Computed values

formula & space group & theory & volume [Å³ per atom] & expt. \\
\hline
Ti5Si3 & P63/mcm & MACE-MPA-0 (a learned potential that was trained on PBE), at its own relaxed structure and not DFT's & 15.5 & volume = 15.57 Å³/atom (diffraction) \\
wurtzite cadmium selenide & P6$_3$mc, no. 186 & PBE+D3 & 28.6 & volume = 28.05 Å³/atom (diffraction) \\